Simulation summary

rocksalt ScN(001) surface (Fm-3m, #225), 15.7 Å thick layer / AM05 (remark: doubtful: the result may have an error that comes from the set-up or the analysis) / DOS within ~0.2 eV of EF 0.137 states/eV per atom
FePd (P63/mmc), (10-10) surface, 4.6 Å film / r²SCAN+rVV10 / DOS within ~0.2 eV of EF 0.807 states/eV per atom / spin polarization near EF -61.72 % / largest local spin magnetic moment μ_spin 3.095 μ_B
O3 Pr2(0001) surface (P-3m1, #164), 5.9 Å thick layer / SevenNet-0 (machine-learned potential) / surface formation energy 0.75 J/m²
1T-SnSe2 (P-3m1), Cl substituting for Se, 1 in 18 / PBE+D3(BJ) / computed widest DOS gap near the Fermi level EF 0.238 eV / computed HOMO-LUMO energy gap ΔEHL 0.000 eV; vs observed: undoped SnSe2 (CdI2 type (C6), P-3m1): band gap 1.0 eV (indirect)
ZrSn3S8 (C2/m) / r²SCAN+D3(BJ) / a-axis length 13.38 angstrom / lattice parameter b 3.658 angstrom / length of lattice vector c 12.74 angstrom / crystallographic density Dx 4.228 g cm⁻³ / average nearest-neighbor distance 2.561 angstrom / conventional-cell β 117.6 °
As2 Cs1 Fe2 (I4/mmm, #139) / PBEsol / computed bandgap 0.00 eV; vs observed: band gap 0 eV (a metal, no gap)
ordered GaTe0.5Se0.25S0.25 (P3m1, #156), neutral Te vacancy (site 1 of 2), 32-atom simulation cell, with respect to the elemental phases / PBEsol+D3(BJ) (remark: doubtful: it includes the strain energy of another functional's geometry) / ΔEf 2.33 eV
Sr4MgZnN4 (Cmmm), (100) surface, 10.8 Å film / PBEsol / surface formation energy 0.53 J/m²